First-principles data

formula	symmetry	method	volume per atom [Å³/atom]	measured
NaSi<sub>3</sub>BO<sub>8</sub>	P-1	r2SCAN+rVV10	11.1	volume = 11.30 Å³/atom (diffraction)